Simulation summary

* Fe5PtPdNi (Imma): EAM (force field) shear modulus (Hill average) 43.59 GPa, Young's modulus (Hill average) 119.2 GPa, highest zone-centre vibration of the computed cell 264.4 cm⁻¹, energy relative to the Amm2 order 0.073 meV/atom, Poisson's ratio (Hill average) 0.367, longitudinal speed of sound in a polycrystal 4.361 km/s
* Be3CdS4 (P-43m), keeping the Be3ZnS4 lattice: r²SCAN shear modulus (Hill average) 41.28 GPa, Young's modulus (Hill average) 110.7 GPa, elastic constant C11 157.9 GPa, elastic constant C12 94.27 GPa, elastic constant C44 49.14 GPa
* Mg2GeO4 (C2/m): MACE-MPA-0+D3(BJ) (machine-learned potential) shear modulus (Hill average) 70.75 GPa, Young's modulus (Hill average) 182.1 GPa, Poisson's ratio (Hill average) 0.287, longitudinal speed of sound in a polycrystal 7.352 km/s, transverse speed of sound in a polycrystal 4.019 km/s, elastic Debye temperature 618.7 K; vs lab value: Mg2GeO4 (Pnma): longitudinal speed of sound = 7.4 km/s (polycrystal, 98.3% dense, 293 K, ultrasonic); Mg2GeO4 (olivine structure, Pnma): transverse speed of sound = 4.22 km/s (polycrystal, bulk density 3.97 g/cm3); Mg2GeO4 (spinel, Fd-3m): shear modulus = 110 GPa (single crystal, 298 K)
* AgVF6 (R-3): PET-MAD-S 1.6+D3(BJ) (machine-learned potential) shear modulus (Hill average) 8.14 GPa, Young's modulus (Hill average) 21.95 GPa, elastic constant C11 41.86 GPa, elastic constant C12 14.39 GPa, elastic constant C13 18.30 GPa, elastic constant C33 31.52 GPa